1. NbWMoSe6 (P3m1, trigonal): vdW-DF3-opt1 density of states within about 0.2 eV of the Fermi energy 0.325 states/eV per atom
2. La2AsBi (P4/mmm, tetragonal): DFT-PBEsol density of states within about 0.2 eV of the Fermi energy 0.116 states/eV per atom, Hill-averaged shear modulus G_H 34.48 GPa, VRH Young's modulus 86.99 GPa, elastic stiffness constant C11 104.4 GPa, elastic stiffness constant C12 60.93 GPa, elastic stiffness constant C13 16.55 GPa
3. NbCo2Al (Fm-3m), on the lattice of NbIr2Al: SCAN density of states within about 0.2 eV of the Fermi energy 0.454 states/eV per atom, mean Fermi speed 3.376 10⁵ m/s, spin polarisation in the vicinity of the Fermi level -23.07 %, largest atomic spin magnetic moment 1.433 μ_B [expt.: unstrained NbCo2Al (Fm-3m): ordered moment 0.67 μB (for Co)]
4. CdSn4S2Te3 (I4/mmm): r2SCAN+SOC density of states within about 0.2 eV of the Fermi energy 0.216 states/eV per atom
5. CdO (Fm-3m), -0.8% biaxial strain in the (001) plane: optB88-vdW density of states within about 0.2 eV of the Fermi energy 0.195 states/eV per atom, mean Fermi speed 2.166 10⁵ m/s
6. Ti2CSn (P63/mmc), on the lattice of Ti2CGe: DFT (r2SCAN) density of states within about 0.2 eV of the Fermi energy 0.371 states/eV per atom
7. BaAg2Ga3 (P6/mmm, hexagonal): DFT (r2SCAN) (remark: doubtful) density of states within about 0.2 eV of the Fermi energy 0.385 states/eV per atom
8. TaAg (P4/mmm, tetragonal): HLE17 density of states within about 0.2 eV of the Fermi energy 1.013 states/eV per atom, mean Fermi speed 4.903 10⁵ m/s